Simulation summary

triclinic CrBr2 (P-1), +0.5% (001) biaxial strain | PBE+D3(BJ) (remark: doubtful: the k-points may have missed a band edge, or a crossing of bands) | mean electron effective mass 1.51 electron masses
rhombohedral CuSnF6 (R-3) | r2SCAN | density of states within about 0.2 eV of the Fermi level 0.498 states/eV per atom | spin polarisation near the Fermi level -100 % | largest spin moment on one atom 0.815 μB
cubic BaZrPt4 (F-43m) | PBE (remark: doubtful: it includes the strain energy of another functional's geometry) | formation energy -0.5 eV per atom
CoCu2 (I4/mmm) | r2SCAN | density of states within about 0.2 eV of the Fermi level 0.623 states/eV per atom | mean Fermi velocity 4.258 10⁵ m/s | spin polarisation near the Fermi level -56.41 % | largest spin moment on one atom 1.855 μB
BaSrHf2O6 (P4/mmm) | r2SCAN | mean electron effective mass 0.48 electron masses
rock-salt NaF | PBEsol | static dielectric constant 5 [experimental value: static permittivity = 5.1 (NaCl structure, 300 K, 500 Hz to 20 MHz)]
Ta3Mo2CrN6 (P3m1) | PBEsol | volume 10 Å³ per atom
Pb2BiTaO6 (Pmm2) | rVV10 | lattice constant a 3.975 Å | lattice constant b 8.013 Å | lattice constant c 5.440 Å | density 8.629 g/cm³ | mean distance to the nearest neighbour 2.108 Å
rhombohedral ordered AlSe0.5S0.5 (R3m) | PBEsol+D3(BJ) | bulk modulus 38 GPa
orthorhombic GdPtGe2 (Immm) | PBE+U | formation energy -0.9 eV per atom
monoclinic Ti4VCrC4 (C2/m), -2.4% (001) biaxial strain | LDA | volume 10 Å³ per atom
cubic ordered Ba0.5Sr0.5Hf0.5Ti0.5O3 (F-43m), -0.75% (001) biaxial strain | PBEsol | lowest optical phonon at the zone centre (negative if imaginary) -90.46 cm⁻¹ | mean electronic relative permittivity 5.378 | long-wavelength refractive index (mean over directions) 2.319 | birefringence (extraordinary less ordinary index) -0.008
orthorhombic ordered Sn0.5Ge0.5O2 (Cmmm), +2.4% [010] uniaxial strain | r2SCAN | energy relative to the unstrained cell 7.504 meV/atom | uniaxial stress, positive in tension 9.557 GPa
rhombohedral ScInO3 (R-3) | WC | volume 12 Å³ per atom
trigonal ZnS (P3m1), +2.4% [1-100] uniaxial strain | PET-OMat-S (machine-learned potential) | energy relative to the unstrained cell 3.422 meV/atom | uniaxial stress, positive in tension 2.248 GPa
MgSc2S4 (Fd-3m), +3% biaxial strain in the (001) plane | PBEsol | energy relative to the unstrained cell 7.448 meV/atom | mean in-plane stress, positive in tension 1.849 GPa
tetragonal MnHg (P4/mmm), lattice parameters set to PdHg values | PET-OMat-S (machine-learned potential) | elastic constant C44 47.63 GPa | Poisson's ratio (Hill average) 0.345 | longitudinal speed of sound in a polycrystal 3.053 km/s | transverse speed of sound in a polycrystal 1.484 km/s | elastic Debye temperature 189.1 K
hexagonal Au2AgSn (P-6m2), +1.6% (0001) biaxial strain | BLYP | density of states within about 0.2 eV of the Fermi level 0.506 states/eV per atom | mean Fermi velocity 7.127 10⁵ m/s | energy relative to the unstrained cell 1.625 meV/atom | mean in-plane stress, positive in tension 0.798 GPa
tetragonal RuPtIr4Si6 (I-42m), lattice parameters set to RuPtNi4Si6 values | LDA | theoretical band gap 0.0 eV
triclinic ordered Sn0.5Ge0.5Sb2Se4 (P1) | PBE+D3 (remark: doubtful: the gap is so narrow that the bands may be crossed or inverted) | theoretical smallest direct gap 0.103 eV
trigonal LiAg2Cl6 (P321) | PBEsol | density 3.779 g/cm³ | mean distance to the nearest neighbour 2.418 Å | lattice constant a 6.256 Å | lattice constant c 5.644 Å | mean distance from the Cl site to its first shell of neighbours 2.435 Å
trigonal CuInO2 (P3m1), +2% [0001] uniaxial strain | PBEsol | mean transverse strain -0.527 %
hexagonal CaAgGe (P-62m), +1% (0001) biaxial strain | r2SCAN | volume 22 Å³ per atom
In4P3As (R-3m), -1.6% biaxial strain in the (10-10) plane | PBEsol | lattice constant a 3.921 Å | lattice constant c 37.66 Å | density 6.333 g/cm³ | mean distance to the nearest neighbour 2.714 Å | shortest distance from P to its first shell of neighbours 2.697 Å | longest distance from P to its first shell of neighbours 2.777 Å
tetragonal ordered CsSn0.5Ge0.5I3 (P4/mmm) | WC | theoretical band gap 0.0 eV [experimental value: CsSn0.5Ge0.5I3 (alloy, R3m): band gap = 1.5 eV (film, optical absorption)]
CuInAl4S8 (R3m), -1.5% biaxial strain in the (11-20) plane, other dimensions held | PBE | energy relative to the unstrained cell 5.688 meV/atom | mean in-plane stress, positive in tension -3.218 GPa
Mg2Cd4Se3Te3 (P3m1), at 3 GPa | PBEsol | change in volume -5.824 %
orthorhombic Pb2BiNbO6 (Pmm2), 6 GPa | HSE06@PBE | theoretical band gap 1.9 eV
tetragonal ordered BaZr0.5Ti0.5O3 (P4/mmm), 4 GPa | rev-vdW-DF2 | theoretical band gap 1.8 eV [experimental value: BaZr0.5Ti0.5O3 (alloy, Pm-3m) at ambient pressure: band gap = 3.3 eV (diffuse reflectance)]
orthorhombic WRe (Cmmm), -1% (100) biaxial strain | PBE (remark: without LO-TO splitting) | highest zone-center phonon frequency 205 cm⁻¹
hexagonal SiPd (P63/mmc) | PBEsol | bulk modulus 166 GPa
orthorhombic Nb2CN (Cmmm), +2.25% [010]/[001] shear strain | PBE | density of states within about 0.4 eV of the Fermi level 0.399 states/eV per atom